With HSE, we obtain for cubic Zn2SiSe4 in Fd-3m a calculated min. direct gap of 0.275 eV.
Calculations on tetragonal Al2Ru5Ti3 in P4/mmm with SevenNet-0 (machine-learned potential) yield a formation energy per atom of -0.82 eV atom⁻¹.
With r2SCAN-L, we obtain for rhombohedral RhSrBaSi in R3m (remark: doubtful) an average Fermi velocity of 2.468 10⁵ m/s.
Calculations on monoclinic Pt2Fe2Zr4SbAs3 in C2 (biaxially strained by -4.5% in the (100) plane) with PET-MAD-S 1.6 (machine-learned potential) yield a volume per atom of 17.9 Å³ per atom.
With GGA-PBEsol, we obtain for rhombohedral Sn3Pb4Se2Te5 in R3m (biaxially strained by -1.5% in the (0001) plane) a volume per atom of 30.5 Å³ per atom.
With GLLB-SC, we obtain for monoclinic B6As5Sb in Pm (biaxially strained by -3% in the (100) plane) a calculated min. direct gap of 1.286 eV.
Calculations on rhombohedral SnGeSeTe in R-3m (R-3m ordering, 38% unlike pairs) with PET-MAD-S 1.6 (machine-learned potential) yield a formation energy per atom of -0.19 eV atom⁻¹.
With GGA-PBEsol, we obtain for triclinic Al2La2SrGe4 in P-1 (C2/m-type ordering) a DOS within ~0.4 eV of EF of 0.422 states/eV per atom and a configurational energy (Cm ordering taken as zero) of -15.14 meV atom⁻¹.
Calculations on cubic calcium scandate in Fd-3m with r2SCAN-L yield a mh* (harmonic average over directions) of 1.644 m0.
With GGA-PBEsol, we obtain for tetragonal InCuPdZr in P4/nmm (remark: doubtful) a configurational energy (F-43m ordering taken as zero) of 2.876 meV atom⁻¹.
Experiment gives InAs (wurtzite, P63mc) a band gap of 0.44 eV (nanostructure, 300 K, polarized photocurrent spectroscopy). Calculations on wurtzite InAs in P63mc (+2% uniaxial strain along [0001]) with PBE0 yield a calculated Eg of 0.96 eV.
With r²SCAN, we obtain for rhombohedral SnCdMg3O6 in R3m a volume per atom of 13.3 Å³ per atom.
With r²SCAN, we obtain for rhombohedral Co9WVTi in R3m (biaxially strained by -1.2% in the (11-20) plane) a perpendicular strain ε⊥ along the (11-20) normal of 0.881 %.
With GGA-PBEsol, we obtain for hexagonal In2Mg2O5 in P63/mmc an average electron effective mass of 0.24 m0.
Calculations on PtPdFe3 in I4mm with HSE yield a calculated Eg of 0.00 eV.
With optB88-vdW, we obtain for orthorhombic AuIF6 in Immm a lowest zone-centre optic mode frequency (negative when imaginary) of -56.05 cm^-1.